DFT results

Task: estimate the HSE06 result for MoN2Ta in Cmc21, #36.
Answer: computed band gap 0.00 eV

Task: estimate the r²SCAN result for AsIn4P2Sb in P3m1, #156 (remark: without LO-TO splitting).
Answer: highest zone-center phonon 318 cm-1

Task: estimate the PBEsol result for LuNi in Pm-3m, #221 (lattice fixed to that of ScNi).
Answer: computed band gap 0.00 eV

Task: estimate the HSE06 result for BaPdSi2Sn in I4mm, #107.
Answer: volume 22.3 Å³/atom

Task: estimate the r2SCAN+rVV10 result for Cu2In2S2Se3Zn in Cm, #8 (remark: doubtful: it includes the strain energy of another functional's geometry).
Answer: formation energy -0.64 eV/atom

Q: What does LDA give for BeBi4CdGe2 in I-4, #82 (remark: doubtful: it includes the strain energy of another functional's geometry)?
A: The formation energy is 0.24 eV/atom.

Q: What does PET-OMat-S (machine-learned potential) give for orthorhombic OsB2 in Pmmn?
A: The volume is 9.3 Å³/atom.
Experiment gives OsB2 (Pmmn) a volume of 9.14 Å³/atom (diffraction).

Task: estimate the LDA result for ScAl2Ga2N5 in R3m.
Answer: computed smallest direct gap 2.712 eV